* HgTe (F-43m), Sb substituting for Te, 6.25% Sb: DFT-PBE a-axis length 6.646 angstrom, average bond length at the dopant site (4 nearest neighbors) 2.767 angstrom, relative change in volume per atom -0.455 %
* Pt2S2SeTe (Pm), Bi substituting for Te, 1 in 8: PBE+D3(BJ) a-axis length 4.773 angstrom, length of lattice vector b 3.755 angstrom, lattice constant c 6.516 angstrom, average bond length at the dopant site (3 nearest neighbors) 2.731 angstrom, relative change in volume per atom 0.546 %
* Ti3CN2 (P21/m): DFT-PBE a-axis length 5.244 angstrom, length of lattice vector b 3.023 angstrom, lattice constant c 7.406 angstrom, ρ_calc 5.195 g/cm³, average nearest-neighbour interatomic distance 2.123 angstrom, lattice angle β of the conventional cell 90.00 degrees
* ordered ZrGe0.5Si0.5O4 (I-4), hafnium on the zirconium site (Hf_Zr) (site 1 of 2), on 1 of 8 sublattice sites: DFT-PBE a-axis length 4.845 angstrom, lattice constant c 10.63 angstrom, average bond length at the dopant site (8 nearest neighbors) 2.220 angstrom, relative change in volume per atom -0.087 %
* h-Al2Ti: DFT-PBEsol a-axis length 3.901 angstrom, length of lattice vector b 12.06 angstrom, lattice constant c 3.973 angstrom; vs observed: a = 3.959, b = 12.094 Å (diffraction, on the paper's own axes)
* Ca2AsH (P4/mmm): DFT-PBEsol a-axis length 4.702 angstrom, lattice constant c 3.845 angstrom
* platinous iodide (P-1), gold on the platinum site (Au_Pt), on 1 of 12 sublattice sites: DFT-PBEsol a-axis length 6.763 angstrom, length of lattice vector b 6.898 angstrom, lattice constant c 8.591 angstrom, average bond length at the dopant site (4 nearest neighbors) 2.756 angstrom, relative change in volume per atom 0.378 %
* ordered CdS0.75Se0.25 (Pmm2), manganese on the cadmium site (Mn_Cd) (next to 4 S), on 1 of 16 sublattice sites: DFT (r2SCAN) a-axis length 4.188 angstrom, length of lattice vector b 8.383 angstrom, lattice constant c 5.914 angstrom, average bond length at the dopant site (4 nearest neighbors) 2.437 angstrom, relative change in volume per atom -0.969 %